With DFT (PBEsol), we obtain for trigonal HgCdSTe [P3m1] a volume per atom of 29.6 Å³ per atom.
Calculations on orthorhombic WVN2 [Imm2] with DFT (PBE) yield a volume per atom of 9.5 Å³ per atom.
With MACE-MPA-0 (machine-learned potential), we obtain for trigonal BiInZnNi [P3m1] a volume per atom of 20.9 Å³ per atom.
Calculations on NaCl-type GdN with SevenNet-l3i5 (machine-learned potential) yield a volume per atom of 15.5 Å³ per atom. As measured, it has a volume of 15.62 Å³/atom (diffraction).
Calculations on orthorhombic Ta2HfC3 [Immm] with DFT (PBE) yield a volume per atom of 11.6 Å³ per atom.
Calculations on AgCu2Al3 [C2] with DFT (PBEsol) yield a volume per atom of 14.2 Å³ per atom.
Calculations on β-SbO2 [C2/c] with r²SCAN+rVV10 yield a volume per atom of 12.7 Å³ per atom. Experiment gives SbO2 (C2/c) a volume of 12.66 Å³/atom (diffraction).
Calculations on tetragonal Ti2CO2 [I-4m2] with MACE-MPA-0+D3(BJ) (machine-learned potential) (remark: doubtful: it relaxed to a cell whose proportions differ from the given one's by over 8%) yield a volume per atom of 11.9 Å³ per atom.
With MACE-MPA-0 (machine-learned potential), we obtain for rhombohedral YNaO2 [R-3m] a volume per atom of 14.3 Å³ per atom. In experiments on YNaO2 (C2/c), the volume is 13.62 Å³/atom (diffraction).
With GFN1-xTB (tight binding), we obtain for orthorhombic ordered Zr0.5Ti0.5S2 [P21212] a volume per atom of 19.7 Å³ per atom.
With r2SCAN meta-GGA, we obtain for rhombohedral GaInO3 [R32] a volume per atom of 11.2 Å³ per atom. In the lab, GaInO3 (P63/mmc) shows a volume of 11.42 Å³/atom (diffraction).
With DFT (PBEsol), we obtain for MoW5C3Si3 [P31m] a volume per atom of 12.4 Å³ per atom.
Calculations on rhombohedral AlGaO3 [R32] with DFT (PBEsol) yield a volume per atom of 9.1 Å³ per atom.
With DFT (PBEsol), we obtain for tetragonal ordered Ta0.5Nb0.5Se4 [P422] a volume per atom of 22.0 Å³ per atom.
With r²SCAN+D3(BJ), we obtain for monoclinic ordered Ga0.75Al0.25N [Pm] a volume per atom of 11.1 Å³ per atom.
Calculations on tetragonal SnP with RPBE yield a volume per atom of 23.6 Å³ per atom.